{"formula": "In3N7Sc4", "sg": "C2/m", "case": "neutral N vacancy (V_N) (site 1 of 4), supercell of 42 atoms", "xc": "PBE", "mean radial displacement of the defect's first coordination shell (positive outward) [Å]": 0.109, "maximum atomic displacement in the host lattice [Å]": 0.112}
{"formula": "Al4CuPt", "sg": "R-3m", "xc": "r2SCAN+SOC", "DOS within ~0.2 eV of EF [states/eV per atom]": 0.334}
{"formula": "C7Ge4Si", "sg": "Cm", "xc": "PET-MAD-S 1.6 (machine-learned potential)", "volume per atom [Å³/atom]": 12.1}
{"formula": "AlSb", "case": "neutral Sb-on-Al antisite defect (Sb_Al), Sb-rich environment, 54 atoms per supercell", "xc": "PBE+D4", "remark": "doubtful: it includes the strain energy of another functional's geometry", "formation energy E_f [eV]": 1.53}
{"formula": "GeNi2", "sg": "Pnma", "case": "(010) facet, 3.8 Å thin film", "xc": "LDA", "remark": "doubtful: it includes the strain energy of another functional's geometry", "E_surf [J m⁻²]": 2.02}
{"formula": "Cs2LiNaO4Si", "sg": "P1", "xc": "PBE", "theoretical Eg [eV]": 3.27}
{"formula": "AgTi3", "sg": "Pm-3m", "case": "(111) facet, 4.7 Å thin film", "xc": "PBEsol", "remark": "doubtful", "total DOS at the Fermi energy [states/eV per atom]": 1.905}
{"formula": "HfSeTe", "case": "atomically thin sheet", "xc": "PBEsol", "lattice constant a [Å]": 3.791, "geometric thickness (center to center of the outermost atoms) [Å]": 3.342}
{"formula": "Cu4Ni", "sg": "C2/m", "xc": "PET-OMat-S (machine-learned potential)", "lowest optical phonon frequency at Γ (imaginary shown as negative) [cm-1]": 139.8}
{"formula": "AsGa", "xc": "LDA", "volume per atom [Å³/atom]": 22.0, "measured": "volume = 22.59 Å³/atom (diffraction)"}
{"formula": "LiNbO3-type LiO3Ta", "case": "neutral Li-on-Ta antisite defect (Li_Ta), 40-site supercell, all Δμ = 0 relative to the elemental phases", "xc": "PBE", "formation energy E_f [eV]": 13.38}
{"formula": "IrO8Ru2V", "sg": "Pm", "xc": "revPBE", "DOS within ~0.4 eV of EF [states/eV per atom]": 0.587, "spin polarization near the Fermi level [%]": 22.24, "maximum atom-resolved spin moment [Bohr magnetons]": 0.473}